Measurements on CsI (Pm-3m) find a highest zone-centre phonon of 63.71 cm⁻¹ (measured phonon dispersion). We ran r2SCAN-L on CsCl-type CsI [Pm-3m] (remark: without LO-TO splitting) and found that its highest Γ-point phonon frequency is 58 cm^-1.
As measured, Ti2LiO4 (Fd-3m) has a highest zone-centre phonon of 625.4 cm⁻¹ (film, 294 K, polarised Raman scattering). When spinel Ti<sub>2</sub>LiO<sub>4</sub> is calculated with r2SCAN+D4 (remark: without LO-TO splitting), the highest Γ-point phonon frequency is 642 cm^-1.
We ran LDA on orthorhombic W<sub>3</sub>Al<sub>2</sub>O<sub>12</sub> (remark: without LO-TO splitting) and found that its highest Γ-point phonon frequency is 1059 cm^-1.
Measurements on ZnSe (F-43m) find a highest zone-centre phonon of 205 cm⁻¹ (zinc blende, powder, 300 K, Raman scattering). We ran PBE on zinc-blende ZnSe [F-43m] (remark: without LO-TO splitting) and found that its highest Γ-point phonon frequency is 194 cm^-1.
In the lab, Mg (P63/mmc) shows a highest zone-centre phonon of 7.23 THz (hcp, 290 K, Γ3+ mode, from force-constant fit to measured phonon data). When hcp Mg [P63/mmc] is calculated with r2SCAN0 (remark: without LO-TO splitting), the highest Γ-point phonon frequency is 267 cm^-1.
In experiments on BiTeI (P3m1), the highest zone-centre phonon is 150 cm⁻¹ (trigonal layered ambient-pressure phase, single crystal, polarised Raman spectroscopy). We ran revPBE on BiTeI [P3m1] (remark: it relaxed far from the starting structure; without LO-TO splitting) and found that its highest Γ-point phonon frequency is 142 cm^-1.
Experiment gives NaI (Fm-3m) a highest zone-centre phonon of 115 cm⁻¹ (film, far-infrared transmission). When rock-salt NaI is calculated with PET-MAD, harmonic, on a structure that the potential relaxed and DFT didn't (remark: without LO-TO splitting), the highest Γ-point phonon frequency is 116 cm^-1.
Measurements on Ta4AlC3 (P63/mmc) find a highest zone-centre phonon of 685 cm⁻¹ (α, highest Raman-active mode, E1g, Raman spectroscopy). We ran BLYP on Ta4AlC3 [P63/mmc] (remark: without LO-TO splitting) and found that its highest Γ-point phonon frequency is 668 cm^-1.
Measurements on CdS (F-43m) find a highest zone-centre phonon of 246 cm⁻¹ (film, 4.1 nm, 100 K, in situ resonant Raman). We ran optB86b-vdW on wurtzite CdS [P63mc] (remark: without LO-TO splitting) and found that its highest Γ-point phonon frequency is 290 cm^-1.
When KHF2 (I4/mcm) is measured, the highest zone-centre phonon is 1450 cm⁻¹ (infrared absorption between 90 and 293 K). We ran r2SCAN0 on tetragonal KHF<sub>2</sub> (remark: without LO-TO splitting) and found that its highest Γ-point phonon frequency is 1352 cm^-1.
We ran r2SCAN, harmonic on tetragonal Na<sub>3</sub>SbS<sub>4</sub> [P-42<sub>1</sub>c] (remark: without LO-TO splitting) and found that its highest Γ-point phonon frequency is 392 cm^-1.
Experimentally, Sb2Te3 (R-3m) has a highest zone-centre phonon of 165 cm⁻¹ (rhombohedral, Raman spectroscopy). We ran RPBE on rhombohedral Sb2Te3 [R-3m] (remark: it relaxed far from the starting structure; without LO-TO splitting) and found that its highest Γ-point phonon frequency is 163 cm^-1.
In experiments on AgF (Fm-3m), the zone-centre TO phonon is 176 cm⁻¹ (low temperature). When rock-salt AgF [Fm-3m] is calculated with OFR2 (remark: without LO-TO splitting), the highest Γ-point phonon frequency is 193 cm^-1.
In the lab, RbI (Fm-3m) shows a highest zone-centre phonon of 76 cm⁻¹ (film, far-infrared transmission). We ran PET-OMat, harmonic, on a structure that the potential relaxed and DFT didn't on NaCl-type RbI (remark: without LO-TO splitting) and found that its highest Γ-point phonon frequency is 64 cm^-1.
In the lab, MnO (Fm-3m) shows a highest zone-centre phonon of 267.8 cm⁻¹ (rock salt, paramagnetic, single crystal, 300 K, inelastic neutron scattering). We ran BEEF-vdW on B1 MnO (remark: without LO-TO splitting) and found that its highest Γ-point phonon frequency is 178 cm^-1.
We ran rev-vdW-DF2 on honeycomb IrNa<sub>2</sub>O<sub>3</sub> (remark: without LO-TO splitting) and found that its highest Γ-point phonon frequency is 530 cm^-1.
As measured, MnBiO3 (C2/c) has a highest zone-centre phonon of 635 cm⁻¹ (monoclinic distorted perovskite, single crystal, 300 K, Raman). When monoclinic MnBiO<sub>3</sub> [C2/c] is calculated with LAK (remark: without LO-TO splitting), the highest Γ-point phonon frequency is 575 cm^-1.
Measurements on AlN (F-43m) find a highest zone-centre phonon of 646 cm⁻¹ (film, infrared spectroscopic ellipsometry). We ran PET-OMat, harmonic, on a structure that the potential relaxed and DFT didn't on zinc-blende AlN (remark: without LO-TO splitting) and found that its highest Γ-point phonon frequency is 635 cm^-1.
When GaAs (F-43m) is measured, the highest zone-centre phonon is 269 cm⁻¹ (far-infrared ellipsometry). We ran RPBE on zinc-blende GaAs (remark: without LO-TO splitting) and found that its highest Γ-point phonon frequency is 244 cm^-1.
As measured, TlCl (Pm-3m) has a zone-centre TO phonon of 63.71 cm⁻¹. When TlCl [Pm-3m] is calculated with PBEsol (remark: without LO-TO splitting), the highest Γ-point phonon frequency is 50 cm^-1.
Experimentally, PbSe (Fm-3m) has a zone-centre TO phonon of 44 cm⁻¹ (300 K). When rock-salt PbSe [Fm-3m] is calculated with PBE (remark: without LO-TO splitting), the highest Γ-point phonon frequency is 31 cm^-1.
Measurements on RuO2 (P42/mnm) find a highest zone-centre phonon of 716 cm⁻¹ (rutile, single crystal, B2g, highest of Raman-active modes only, Raman scattering). When RuO<sub>2</sub> [P4<sub>2</sub>/mnm] is calculated with PET-OMat, harmonic, on a structure that the potential relaxed and DFT didn't (remark: without LO-TO splitting), the highest Γ-point phonon frequency is 668 cm^-1.
As measured, SnZrS3 (Pnma) has a highest zone-centre phonon of 331.5 cm⁻¹ (single crystal, 5 K, Raman). When SnZrS<sub>3</sub> [Pnma] is calculated with B3LYP (remark: it relaxed far from the starting structure; without LO-TO splitting), the highest Γ-point phonon frequency is 324 cm^-1.
As measured, VYO4 (I41/amd) has a highest zone-centre phonon of 890 cm⁻¹ (spontaneous Raman). We ran revPBE on zircon-type VYO<sub>4</sub> (remark: without LO-TO splitting) and found that its highest Γ-point phonon frequency is 862 cm^-1.
Experimentally, CaO2H2 (P-3m1) has a highest zone-centre phonon of 3637 cm⁻¹ (portlandite, powder, FTIR). When CaO<sub>2</sub>H<sub>2</sub> [P-3m1] is calculated with r2SCAN+rVV10, harmonic (remark: without LO-TO splitting), the highest Γ-point phonon frequency is 3790 cm^-1.
Experimentally, AgBr (Fm-3m) has a highest zone-centre phonon of 79 cm⁻¹ (290 K, far-infrared reflection). When rock-salt AgBr [Fm-3m] is calculated with PBE0 (remark: without LO-TO splitting), the highest Γ-point phonon frequency is 69 cm^-1.
Experiment gives FePS3 (C2/m) a highest zone-centre phonon of 579 cm⁻¹ (single crystal, 295 K, Raman). When FePS<sub>3</sub> [C2/m] is calculated with r2SCAN+rVV10 (remark: without LO-TO splitting), the highest Γ-point phonon frequency is 571 cm^-1.
Experimentally, Si (Fd-3m) has a highest zone-centre phonon of 520.9 cm⁻¹ (Raman). When diamond cubic Si [Fd-3m] is calculated with PBE (remark: without LO-TO splitting), the highest Γ-point phonon frequency is 503 cm^-1.
When bismuthinite (Bi2S3) [Pnma] is calculated with B3LYP (remark: without LO-TO splitting), the highest Γ-point phonon frequency is 307 cm^-1.
In experiments on TlI (Pm-3m), the zone-centre TO phonon is 52 cm⁻¹ (CsCl type). We ran RPBE on CsCl-type TlI [Pm-3m] (remark: negative for an imaginary frequency, so the structure is unstable in this method; without LO-TO splitting) and found that its highest Γ-point phonon frequency is -25 cm^-1.
In the lab, Sn (diamond cubic (alpha-Sn), Fd-3m) shows a highest zone-centre phonon of 198 cm⁻¹ (film, 300 K, Raman spectroscopy). We ran PBE on alpha-Sn [Fd-3m] (remark: without LO-TO splitting) and found that its highest Γ-point phonon frequency is 172 cm^-1.
In the lab, SrSe (Fm-3m) shows a zone-centre TO phonon of 141 cm⁻¹. When rock-salt SrSe [Fm-3m] is calculated with AM05 (remark: without LO-TO splitting), the highest Γ-point phonon frequency is 131 cm^-1.